crystal	space group	system	functional	remark	result	experiment
Rb2AsP2	Fmmm	neutral P vacancy, 30-atom cell	DFT (LDA)	-	total magnetic moment per cell 0.995 Bohr magnetons; maximum site-projected spin moment 0.309 Bohr magnetons	-
Mg5STe4	Imm2, No. 44	-	DFT-PBEsol	-	hole conductivity effective mass (directional harmonic mean) 0.590 mₑ	-
strontium magnesium zinc germanide SrMgZnGe2	I-4m2, No. 119	neutral magnesium vacancy (V_Mg), supercell of 25 atoms	DFT (r2SCAN)	-	average outward relaxation of the first-neighbor shell around the defect -0.127 angstrom; maximum host-atom displacement Δr_max 0.127 angstrom	-
TlSe-type InKS2	I4/mcm, No. 140	neutral hydrogen in an interstitial position (H_i), supercell size: 32 atoms, reference: pure elements	r2SCAN+rVV10	-	defect formation enthalpy ΔH_f 2.29 eV	-
Ir-Pt-Ni compound IrPt4Ni5	P4/mmm, No. 123	(101) face, 10.6 Å thick	DFT-PBEsol	-	density of states N(E) averaged over approximately E_F ± 0.2 eV 1.632 states/eV per atom; spin polarisation near the Fermi level -34.94 %; maximum site-projected spin moment 0.776 Bohr magnetons	-
Ni4Au	C2/m	-	EAM (force field)	-	shear modulus (VRH average) 49.00 GPa; VRH Young's modulus 132.1 GPa; Hill-averaged Poisson ratio 0.348; polycrystalline longitudinal elastic wave velocity v_l 4.219 km/s; transverse sound velocity v_t of the polycrystalline aggregate 2.038 km/s; Debye temperature from elastic wave velocities 296.6 K	-
Al3In4P6Sb	P1, No. 1	-	DFT (r2SCAN)	-	calculated width of the largest electronic gap close to E_F 1.481 eV; calculated HOMO-LUMO energy gap ΔE_HL 1.481 eV	-
Sc2SbSe	Pnma, No. 62	-	DFT-PBEsol	-	Debye temperature from elastic wave velocities 342.6 K	-
strontium copper oxide SrCu2O3	Cmmm, No. 65	cobalt atom occupying a copper lattice site (Co_Cu), Co doping level: 12.5%	DFT (r2SCAN)	-	a-axis length 3.948 angstrom; b 11.49 angstrom; lattice constant c 3.501 angstrom; volume change per atom 0.334 %	-
YPdBi2	P4/nmm	(100) surface, 9.2 Å film	DFT (r2SCAN)	-	WF 3.93 eV	-
AgF	P63/mmc	-	DFT-PBEsol	-	density of states N(E) averaged over approximately E_F ± 0.4 eV 0.550 states/eV per atom	-
zirconium vanadium carbide Zr3V2C5	C2/m, No. 12	neutral carbon vacancy (Vac_C) (next to 1 V and 5 Zr), supercell of 30 atoms	DFT-PBEsol	-	density of states N(E) averaged over approximately E_F ± 0.4 eV 0.373 states/eV per atom	-
Ba2La2CoTe2O12	R-3	-	r2SCAN+rVV10	-	maximum site-projected spin moment 2.634 Bohr magnetons	ordered moment = 0.63 μB (for Co, 1.6 K, powder neutron diffraction)
mercury zinc selenide HgZn2Se3	Cc, No. 9	(010) face, 12.3 Å thick	Stillinger-Weber (force field)	-	E_surf 0.74 J m-2	-
Mg-Pd-Zn compound MgPd5Zn2	I4/mmm, No. 139	(100) face, 8.2 Å thick	vdW-DF-C09	doubtful: it includes the strain energy of another functional's geometry	E_surf 1.92 J m-2	-
Ag2BeGeS4	I-4, No. 82	bismuth atom occupying a germanium lattice site (Bi_Ge), sublattice concentration 1/4	DFT-PBEsol	-	substitution energy E_sub 1.54 eV	-